orthorhombic TlGaSTe in Fmmm by SevenNet-0 (machine-learned potential) -> heat of formation -0.03 eV per atom
cubic Mo-Al compound Mo3Al in Fm-3m by EAM (force field) -> modulus of rigidity (Hill average) 75.12 GPa, polycrystalline Young's modulus (Hill) 196.7 GPa, elastic stiffness coefficient c11 271.9 GPa, elastic stiffness coefficient c12 121.9 GPa, elastic stiffness coefficient c44 75.20 GPa, Poisson's ratio (Hill) 0.309
tetragonal barium strontium hafnium oxide (Ba2SrHf3O9) in P4/mmm by PBE (remark: doubtful) -> harmonic mean of the directional hole effective masses 1.392 m0
tetragonal strontium zirconium tin oxide (Sr2ZrSnO6) in I4/m, at 2.5 GPa by PBEsol -> V/N 13.2 Å3/atom
rhombohedral Fe-Co compound Fe2Co in R32, -2.25% biaxial strain in the (0001) plane by PBEsol -> out-of-plane strain ε⊥ for the (0001) orientation 1.217 %
cubic Sr6N2BiAs in Fm-3m, on the lattice of Sr6N2BiSb by PBEsol+D3(BJ) -> computed energy gap 0.29 eV
monoclinic GaAlO3 in C2/m, +1.8% shear strain between [001] and [010] by PBEsol -> mean nearest-neighbor separation 1.847 Å, min. Al–1NN distance 1.857 Å, d_max from Al to its first coordination shell 2.023 Å
monoclinic W2Mo2S3Se5 in Cm, -1% biaxial strain in the (100) plane by optB88-vdW (remark: doubtful) -> electron effective mass m* 0.55 m0
hexagonal close-packed Re by TPSS -> density of states within about 0.2 eV of the Fermi energy 0.841 states/eV per atom, average band velocity magnitude at EF 5.468 10⁵ m/s
rhombohedral Al2CTe in R3m by PET-OMat-S (machine-learned potential) -> V/N 19.4 Å3/atom
hexagonal vanadium niobium carbide (VNbC2) in P-6m2, -3% biaxial strain in the (0001) plane by MACE-MPA-0 (machine-learned potential) -> V/N 10.2 Å3/atom
orthorhombic ordered AlP0.25As0.75 in Pmm2 by PBEsol -> modulus of rigidity (Hill average) 40.90 GPa, polycrystalline Young's modulus (Hill) 104.0 GPa, Poisson's ratio (Hill) 0.271, Vickers hardness predicted by an empirical model 6.176 GPa, isotropic aggregate VP 6.200 km/s
trigonal CrSbCl in P3m1 by r2SCAN+rVV10 (remark: not the ground state) -> total magnetic moment per atom 1.25 μ_B/atom
tetragonal lead tin oxide (PbSnO2) in P4mm, +2.4% biaxial strain in the (001) plane by rev-vdW-DF2 -> computed energy gap 0.97 eV
orthorhombic MnZn3SeTe3 in Amm2, at 4 GPa by vdW-DF-cx -> largest local magnetic moment (spin contribution) 4.343 Bohr magnetons
Ba2ZrTiO6 in Fm-3m by PBE -> computed energy gap 2.42 eV; vs experiment: Ba2ZrTiO6 (alloy, Pm-3m): band gap 3.3 eV (diffuse reflectance)